## MnWO4 in P2/c
r2SCAN+U shifted to the HSE06 gap results
n(0): 2.25
optical dielectric constant: 5.06
index of refraction at 589 nm: 2.35
long-wavelength Δn: 0.172
optical birefringence at 589 nm: 0.208
νd: 15
lab value: refractive index 2.22 (huebnerite, at 589 nm), electronic permittivity 5.59 (monoclinic wolframite-type, single crystal, along a, 10 K, polarized infrared reflectivity), size of the birefringence 0.13 (hübnerite, single crystal, at 589 nm)